crystal	symmetry	system	method	remark	result	experimental value
monoclinic Hf₂In₂O₇	C2/m	shear strain of +1.5% between the [010] and [100] directions	DFT-PBE	doubtful: the cell may not be fully relaxed	mean electron mass 0.48 m_e	-
trigonal ordered In₀.₅Ga₀.₅N	P3m1	-	PBE+D3(BJ)	-	calculated smallest direct gap 0.353 eV	In0.5Ga0.5N (alloy, wurtzite, P63mc): band gap = 1.75 eV (film, 295 K, optical absorption)